B2 ZrOs by r2SCAN → enthalpy of formation -0.62 eV atom⁻¹
Sr2AuO2Br (R-3m) by r2SCAN+rVV10 → enthalpy of formation -2.23 eV atom⁻¹
Mg26FeO27 (Fm-3m) by r2SCAN → enthalpy of formation -2.93 eV atom⁻¹
Sc2Au (Pnma) by LDA → enthalpy of formation -0.70 eV atom⁻¹
Zn16OS15 (I-43m) by r2SCAN → enthalpy of formation -1.00 eV atom⁻¹
D022 titanium trialuminide by r2SCAN+rVV10 → enthalpy of formation -0.43 eV atom⁻¹ [measured: formation enthalpy -148 kJ/mol (at 298 K, by direct reaction calorimetry)]
LiPtIn2 (Fm-3m) by r2SCAN → enthalpy of formation -0.59 eV atom⁻¹
HfSi31 (I-43m) by r2SCAN → enthalpy of formation 0.07 eV atom⁻¹
BaAlSiH (P3m1) by r2SCAN+rVV10 → enthalpy of formation -0.56 eV atom⁻¹
HfAu2Zn (Fm-3m) by r2SCAN+rVV10 → enthalpy of formation -0.46 eV atom⁻¹
antiperovskite Ba3SnO (Pm-3m) by r2SCAN+rVV10 → enthalpy of formation -1.67 eV atom⁻¹
Sr2AgO2Br (R-3m) by r2SCAN+rVV10 → enthalpy of formation -2.20 eV atom⁻¹